Compound, Space group, System, experimental value, Theory, Remark, Result
PtCuAl3, P3m1, +2% biaxial strain in the (0001) plane, -, GGA-PBE, -, minimum optical phonon frequency ω_min at the Γ point (imaginary modes negative) 93.60 cm⁻¹
monoclinic PdVGeSi, "Pm, monoclinic", -, -, r2SCAN meta-GGA, -, mean atomic volume 14.9 Å3/atom
PtPdS4, -, "two-dimensional (2D) nanosheet, -3% in-plane biaxial strain", -, GGA-PBEsol, -, conduction band minimum below the vacuum level 5.09 eV
orthorhombic ordered Hg0.25Zn0.75Te, "Amm2, orthorhombic", uniaxially strained by -3% along [010], -, GGA-PBEsol, -, first-shell Hg bond distance (max.) 2.765 Å; mean transverse strain ε_trans 0.905 %
Si6C5Ge, P3m1, -, -, rVV10, -, heat of formation -0.05 eV per atom
Ba2ZrTiO6, Fm-3m, "+1.5% uniaxial strain along [110], other dimensions held", -, PET-OMat-S+D3(BJ) (machine-learned potential), -, minimum optical phonon frequency ω_min at the Γ point (imaginary modes negative) 30.22 cm⁻¹
monoclinic ordered Ga0.5Al0.5N, "Cm, monoclinic", -, -, r²SCAN+D3(BJ), -, computed band gap 3.60 eV
2H-silicon carbide, -, initial structure: wurtzite, -, r2SCAN meta-GGA, -, structural energy difference relative to the Cm form -709.1 meV atom⁻¹
trigonal ordered Mg0.5Zn1.5PbSe3, "P31m, trigonal", -, -, r2SCAN meta-GGA, -, reciprocal of the direction-averaged inverse hole effective mass 0.484 mₑ
hexagonal Ga4N3P, "P-6m2, hexagonal", -, -, PBE+D3(BJ), -, mean atomic volume 17.7 Å3/atom
cubic AgCuPdIn, "F-43m, cubic", -, -, r²SCAN+rVV10, -, mean atomic volume 15.9 Å3/atom
cubic Pb2HfTaO6, "Fm-3m, cubic", -, -, GGA-PBEsol, -, mean atomic volume 13.6 Å3/atom
tetragonal Ti2CO2, "I4/mmm, tetragonal", -, -, r²SCAN+rVV10, -, density of states N(E) averaged over approximately EF ± 0.2 eV 0.087 states/eV per atom
monoclinic InGa3Al2N6, "Cm, monoclinic", -, -, MACE-MPA-0 (machine-learned potential), -, heat of formation -0.72 eV per atom
Na2LiClBr2, P3m1, -3% biaxial strain in the (0001) plane, -, HSE06@PBE, -, computed lowest direct bandgap 5.348 eV
tetragonal ordered Ba0.8Ca0.2O, "I4/mmm, tetragonal", -0.8% equibiaxial strain in (100), -, rigid-ion Morse (force field), -, mean atomic volume 19.3 Å3/atom
trigonal Zn5HgSe6, "P3m1, trigonal", -, -, HSE06 hybrid DFT, -, computed lowest direct bandgap 1.478 eV
NbWO4, I-4m2, +2.4% biaxial strain in the (001) plane, -, MS2, -, density of states N(E) averaged over approximately EF ± 0.2 eV 0.267 states/eV per atom
orthorhombic PtPdSi2, "Pmn2_1, orthorhombic", uniaxially strained by -1% along [100], -, PET-MAD-S 1.6 (machine-learned potential), -, "strain energy 0.544 meV atom⁻¹; σ (uniaxial, tension positive) -1.175 GPa"
orthorhombic ordered Mg0.5Cd0.5Se0.25Te0.75, "Pmmm, orthorhombic", -, -, GGA-PBEsol, -, mean atomic volume 25.3 Å3/atom
rhombohedral Al2RuFeO6, "R3, rhombohedral", -, -, GGA-PBEsol, doubtful, calculated density 5.445 g/cc; average nearest-neighbor distance 1.895 Å; length of lattice vector a 4.932 Å; c-axis lattice parameter 13.33 Å; mean bond length between the Al site and its 6 nearest neighbours 1.933 Å
Mn5FeGe2, Amm2, -, -, PET-OMat-S (machine-learned potential), -, mean atomic volume 12.2 Å3/atom
orthorhombic NiGe, Pnma, +1.6% uniaxial strain along [100], unstrained NiGe (Pnma): volume = 13.40 Å³/atom (diffraction), GGA-PBEsol, -, mean atomic volume 13.2 Å3/atom
R8 Si, R-3, "+1% biaxial strain in the (0001) plane, other dimensions held", -, GGA-PBEsol, -, strain energy 2.390 meV atom⁻¹; mean in-plane stress σ∥ (positive = tensile) 2.201 GPa